Calculated properties

Crystal; Space group; Case; Method; Remark; Result; experiment
RbKSe; #216; -; BEEF-vdW; -; bulk elastic modulus 14 GPa; -
LiN3 (lithium azide); #12; -; AFQMC; -; E_coh 4.090 eV/atom; -
Ta2W2C3; #12; -; optB86b-vdW; -; density of states within about 0.2 eV of the Fermi energy 0.323 states/eV per atom; -
ZnLiRbSe2; #119; -; PET-OMAD-S+D3(BJ) (machine-learned potential); -; mean atomic volume 22.0 Å^3/atom; -
Ba2LaRuO6; R-3; +1% uniaxial strain along [0001]; DFT-PBEsol; "not the ground state; without LO-TO splitting"; top zone-centre optical mode 730 1/cm; -
Pt2Ti; #71; -; DFT-HSE06; -; "density of states within about 0.2 eV of the Fermi energy 0.366 states/eV per atom; Fermi-surface average of vF 6.052 10⁵ m/s; G_VRH 87.36 GPa; polycrystalline Young's modulus (Hill) 233.5 GPa; ν (Hill average) 0.336; longitudinal sound velocity vl (polycrystalline) 4.702 km s⁻¹"; -
SnIn2Rh2; #164; under biaxial strain of +3% in the (0001) plane, other dimensions fixed; DFT-r2SCAN; -; "mean NN distance 2.769 Å; shortest bond length from Rh to its first coordination sphere 2.765 Å; distance from rhodium to the furthest atom in its first coordination sphere 3.079 Å"; -
YMo5; P4/mmm; -; vdW-DF-cx; -; mean atomic volume 17.0 Å^3/atom; -
BaMnWO6; P312; +1% uniaxial strain along [11-20]; PBEsol+U; -; maximum spin magnetic moment on a single atom 3.112 Bohr magnetons; -
Zn2Cd3Se4Te; #8; at 4 GPa; DFT-PBEsol; -; minimum optical phonon frequency ω_min at the Γ point (imaginary modes negative) 29.20 1/cm; -
GaAuMg2Se4; #121; at 8 GPa; MN15; -; calculated energy gap 3.74 eV; -
GaCuRhCa2; #44; at 1 GPa; DFT-PBEsol; -; minimum optical phonon frequency ω_min at the Γ point (imaginary modes negative) 103.2 1/cm; -
Bi2CeLi3; #164; -; mTASK; -; maximum spin magnetic moment on a single atom 1.027 Bohr magnetons; -
AlBN2; #31; ε_biax = -1% in the (001) plane; BEEF-vdW; -; "E_strained − E_unstrained 3.163 meV per atom; mean biaxial stress (tension positive) -6.068 GPa"; -
SnAgCuY2; #38; at 2 GPa; DFT-r2SCAN; -; mean atomic volume 21.9 Å^3/atom; -
Cd5ZnS4Te2; #1; -; Stillinger-Weber (force field); -; mean atomic volume 26.7 Å^3/atom; -
AgLaCa2F8; #139; -; DFT-PBEsol; -; mean atomic volume 14.4 Å^3/atom; -
Al4Ga3P3As4; #160; -; PET-OMAD-S (machine-learned potential); -; "G_VRH 38.51 GPa; polycrystalline Young's modulus (Hill) 98.13 GPa; C11 132.7 GPa; C12 47.55 GPa; C13 37.65 GPa; C33 140.4 GPa"; -
Sn3AgEu; #107; -; DFT-r2SCAN; -; formation energy -0.31 eV/atom; -
CdZnZrSc; #139; -; r²SCAN+SOC; -; mean atomic volume 20.1 Å^3/atom; -
AlNb2C; #166; -; DFT-HSE06; without LO-TO splitting; top zone-centre optical mode 674 1/cm; -
Zn3Hg2MgSe6; #156; -; DFT-PBEsol; -; calculated energy gap 0.17 eV; -
tetragonal lead(II) titanate; -; -; DFT-HSE06; doubtful: it relaxed to a cell whose proportions differ from the given one's by over 8%; mean atomic volume 13.5 Å^3/atom; volume 12.67 Å³/atom (158 K, diffraction)
KCoO2; P4/nmm; +1% biaxial strain in the (001) plane; PET-OMat-S (machine-learned potential); not the ground state; minimum optical phonon frequency ω_min at the Γ point (imaginary modes negative) 113.8 1/cm; -
CsSbSe2; #160; -; DFT-HSE06; -; "crystal density 5.253 g/cm^3; mean NN distance 3.070 Å; unit cell dimension a 4.237 Å; c-axis lattice parameter 25.17 Å; mean distance between the antimony site and the 6 closest atoms 2.904 Å"; CsSbSe2 (P21/c): density 4.92 g/cm³ (direct density measurement)
ZnAg2GeTe4; #121; -; DFT-r2SCAN; -; density of states within about 0.2 eV of the Fermi energy 0.057 states/eV per atom; -
Bi3InS6; R3m; +3% biaxial strain in the (0001) plane; PET-MAD-S 1.6+D3(BJ) (machine-learned potential); -; mean atomic volume 25.6 Å^3/atom; -
NbTa2LiO8; #5; -; DFT-PBEsol; doubtful: the cell isn't fully relaxed; bulk elastic modulus 110 GPa; -
Al4Co; #166; -; EAM (force field); -; mean atomic volume 15.5 Å^3/atom; -
InO (indium(II) oxide); #139; at 2 GPa; PET-OMat-S (machine-learned potential); -; mean atomic volume 18.5 Å^3/atom; -
Ga2CuIr2CoTi2; #115; -; DFT-PBEsol; -; mean atomic volume 13.5 Å^3/atom; -
AlY2N3; #164; -; DFT-PBEsol; -; mean atomic volume 12.3 Å^3/atom; -